First-principles data

- BaBrSe (Immm), uniaxial strain ∥ [010]: -4.5%: r2SCAN meta-GGA longest distance from Se to its first shell of neighbours 2.405 Å, mean transverse strain 1.387 %
- GeSi$_{4}$Sn$_{3}$ (Amm2): HSE06 hybrid DFT lowest optical phonon at the zone centre (negative if imaginary) 57.59 cm⁻¹
- C$_{2}$SiSn$_{5}$ (R3m): HSE06 hybrid DFT volume 22.0 Å³ per atom
- MnTe (Cmc2$_{1}$), uniaxial strain ∥ [100]: +1.6%: DFT (PBEsol) volume 29.1 Å³ per atom; vs measured: unstrained MnTe (P63/mmc): volume 25.70 Å³/atom (300 K, diffraction)
- Ba$_{5}$CaGa$_{2}$O$_{2}$ (I4/mmm): vdW-DF3-opt1 (remark: doubtful: the cell and its end members may not have kept one structure) energy of mixing from Ca3GaO and Ba3GaO in the Pm-3m structure 18.17 meV/atom
- InO$_{4}$ScSr (Cmc2$_{1}$): DFT (PBEsol) shear modulus (Hill average) 70.80 GPa, Young's modulus (Hill average) 182.9 GPa, highest zone-centre vibration of the computed cell 643.7 cm⁻¹, energy of mixing from SrSc2O4 and SrIn2O4 in the Cmcm structure 16.98 meV/atom, Poisson's ratio (Hill average) 0.292, longitudinal speed of sound in a polycrystal 6.475 km/s
- AlInSb$_{2}$ (P-4m2), (001) biaxial strain, ε = -1%: DFT-LDA calculated smallest direct gap 0.279 eV
- Ca$_{2}$FP (Pmmn), (001) biaxial strain, ε = +1%: MS1 energy relative to the unstrained cell 1.387 meV/atom, mean in-plane stress, positive in tension 1.106 GPa